First-principles data

Crystal, Symmetry, Case, Theory, Remark, Result, measured
RhPtAl2, Fm-3m, -, LDA, -, formation energy -0.98 eV/atom, -
C16H11BrO, P21/c, at 3 GPa, HSE06+D3, -, volume 9.0 Å³/atom, "C16H11BrO (P21/c) at ambient pressure: volume 10.64 Å³/atom (153 K, diffraction)"
TiBi, P213, -, PBEsol, -, formation energy -0.22 eV/atom, -
Na2NbVS4, P-6m2, -, SevenNet-0 (machine-learned potential), -, formation energy -1.09 eV/atom, -
Co4PtRh3, R3m, -, PBEsol, -, formation energy 0.07 eV/atom, -
Co3Ni3Cu2, Pmn21, -, BEEF-vdW, -, density of states within about 0.4 eV of the Fermi level 1.109 states/eV per atom; spin polarisation near the Fermi level -68.79 %; largest spin moment on one atom 1.673 μB, -
Co2Mn3, C2/m, -, PBEsol+SOC, not the ground state, net magnetic moment 0.00 μB/atom, -
InBiSe2, C2/c, -, PBEsol, -, formation energy -0.31 eV/atom, -